DFT results

Calculations on Fr3SbTe4 (I-43m) with AFQMC on the volume (with the RPA's size correction) yield a volume by AFQMC of 49.21 Å³ per atom, a correction by AFQMC to the volume of 0.5 % and a bulk modulus by AFQMC of 11 GPa.

In the lab, ZrGeO4 (I41/a) shows a volume of 10.41 Å³/atom (diffraction) and a bulk modulus of 238 GPa. With AFQMC on the volume (with the RPA's size correction), we obtain for scheelite ZrGeO4 a volume by AFQMC of 10.39 Å³ per atom, a correction by AFQMC to the volume of -0.9 % and a bulk modulus by AFQMC of 234 GPa.

When NaSbF6 (Fm-3m) is measured, the volume is 17.13 Å³/atom (diffraction). Calculations on NaSbF6 (Fm-3m) with AFQMC on the volume (with the RPA's size correction) yield a volume by AFQMC of 17.71 Å³ per atom, a correction by AFQMC to the volume of -1.4 % and a bulk modulus by AFQMC of 28 GPa.

With AFQMC on the volume (with the RPA's size correction), we obtain for GaAlO3 (R3c) a volume by AFQMC of 9.10 Å³ per atom, a correction by AFQMC to the volume of 0.7 % and a bulk modulus by AFQMC of 242 GPa.

With AFQMC on the volume (with the RPA's size correction), we obtain for SrCaAlNbO6 (R3) a volume by AFQMC of 11.48 Å³ per atom, a correction by AFQMC to the volume of 0.1 % and a bulk modulus by AFQMC of 184 GPa.

With AFQMC on the volume (with the RPA's size correction and r2SCAN's curve), we obtain for MgW2N4 (R-3m) a volume by AFQMC of 9.54 Å³ per atom and a bulk modulus by AFQMC of 308 GPa.

Calculations on ScGaAl2O6 (R3) with AFQMC on the volume (with the RPA's size correction) yield a volume by AFQMC of 9.59 Å³ per atom, a correction by AFQMC to the volume of 0.5 % and a bulk modulus by AFQMC of 227 GPa.

With AFQMC on the volume (with the RPA's size correction), we obtain for AgNbF6 (Fm-3m) a volume by AFQMC of 20.52 Å³ per atom and a correction by AFQMC to the volume of 0.1 %.

Experiment gives Rb3AuO (Pm-3m) a volume of 33.29 Å³/atom (diffraction). With AFQMC on the volume (with the RPA's size correction and r2SCAN's curve), we obtain for antiperovskite Rb3AuO a volume by AFQMC of 33.17 Å³ per atom and a bulk modulus by AFQMC of 18 GPa.

Calculations on LiAg2Cl3 (P-3m1) with AFQMC on the volume (with the RPA's size correction) yield a volume by AFQMC of 19.64 Å³ per atom, a correction by AFQMC to the volume of -1.5 % and a bulk modulus by AFQMC of 44 GPa.

With AFQMC on the volume (with the RPA's size correction), we obtain for MgBe6C2N2 (R-3m) a volume by AFQMC of 7.19 Å³ per atom, a correction by AFQMC to the volume of 0.8 % and a bulk modulus by AFQMC of 199 GPa.

With AFQMC on the volume (with the RPA's size correction), we obtain for CsRb2As (Fm-3m) a volume by AFQMC of 38.01 Å³ per atom, a correction by AFQMC to the volume of -2.9 % and a bulk modulus by AFQMC of 13 GPa.